Simulation summary

1. RuCaN (space group P4₂/mmc): SCAN+rVV10 volume 15.7 Å³ per atom
2. Ni₇Pt (space group Fm3̄m): DFT (PBEsol) volume 11.1 Å³ per atom
3. PbZrO3 (space group Ima2): DFT (r2SCAN) volume 15.4 Å³ per atom; vs measured: PbZrO3 (Pbam): volume = 14.25 Å³/atom (300 K, diffraction)
4. Ta2NbMo2Rh (space group I4/mmm): DFT (r2SCAN) volume 16.4 Å³ per atom
5. Ti₅ZrN₆ (space group P4/mmm): DFT (r2SCAN) volume 10.0 Å³ per atom
6. AgP₃O₆ (space group P2/m): SevenNet-l3i5 (machine-learned potential) volume 15.1 Å³ per atom
7. PbTl₂HgBr₄ (space group C2/m), biaxially strained by -2.25% in the (010) plane: DFT (PBEsol) volume 31.7 Å³ per atom
8. SnBaK₂I₆ (space group R3), +0.8% [112̄0] uniaxial strain: DFT (r2SCAN) volume 49.3 Å³ per atom
9. Zn₃AgKO₄ (space group Cm), biaxially strained by +0.8% in the (010) plane: MACE-MPA-0 (machine-learned potential) volume 14.4 Å³ per atom
10. ordered Hf₀.₅Zr₀.₅Mn₂ (space group F4̄3m): SevenNet-l3i5 (machine-learned potential) volume 14.4 Å³ per atom
11. CuO (space group P42/mmc), -2.4% uniaxial strain along [100]: DFT (r2SCAN) volume 10.6 Å³ per atom; vs measured: unstrained CuO (C2/c): volume = 10.13 Å³/atom (diffraction)
12. YScCd (space group I4mm): SevenNet-l3i5 (machine-learned potential) volume 25.5 Å³ per atom